First-principles data

CuSe₃SnY [P2₁/m], at 300 K / DFT-r2SCAN / upper cut-off frequency enclosing 50% of the integrated spectral thermal conductivity κ(ω) 30 cm-1 / upper cut-off frequency enclosing 90% of the integrated spectral thermal conductivity κ(ω) 119 cm-1
Ruddlesden–Popper La₂Na₂O₁₀Ti₃ / DFT-r2SCAN / mean atomic volume 12 A^3/atom [measured: volume 12.36 Å³/atom (diffraction)]